| crystal | symmetry | system | expt. | method | result |
|---|---|---|---|---|---|
| popovite (Cu5O2(AsO4)2) | - | - | - | r2SCAN+U | compression modulus 92 GPa |
| tetragonal MgAl2SiN4 | I-42m | - | - | DD-r2SCANH | computed electronic band gap 5.51 eV |
| hexagonal SnTaS2 | P6_3/mmc | - | volume = 20.49 Å³/atom (diffraction) | r²SCAN | atomic volume 21.0 Å^3/atom |
| orthorhombic Pb3O4 (lead tetroxide) | Pbam | - | - | r2SCAN+rVV10 | shear modulus G 28 GPa; Young's modulus 72 GPa |
| tetragonal Ag2InAlSe4 | I-4 | - | - | HSE06+D3 | net magnetization 0.00 Bohr magnetons per atom |
| Sr3PN | Pm-3m | - | - | r2SCAN+rVV10 | density ρ 4.02 g/cc; energy above the convex hull of competing phases 61 meV per atom; energy of cohesion 3.86 eV/atom |
| CrP2Se6 | R3 | - | - | r2SCAN+rVV10 | largest site-resolved magnetic moment 2.73 Bohr magnetons; magnetization 0.11 T; absolute value of the spin polarization at EF 100 %; energy of the lowest non-ferromagnetic order relative to the ferromagnetic state 16 meV per magnetic atom |
| tetragonal Cu2BeGeS4 | I-4 | - | - | HSE06 | computed minimum direct band gap 2.33 eV; computed band gap including spin-orbit coupling 2.20 eV |
| Fe3NiSi | P213 | (211) surface | - | r²SCAN | E_surf 2.31 J/m² |
| orthorhombic TcP3 | Pnma | - | - | r²SCAN | ΔEf -0.52 eV/atom |
| orthorhombic ScAlTe3 | Ama2 | - | - | HSE06 | computed minimum direct band gap 1.39 eV |
| K2In7 | P-3m1 | - | - | r²SCAN | density ρ 5.49 g/cc; energy above the convex hull of competing phases 50 meV per atom; energy of cohesion 2.26 eV/atom; DOS at EF 0.45 per eV per atom |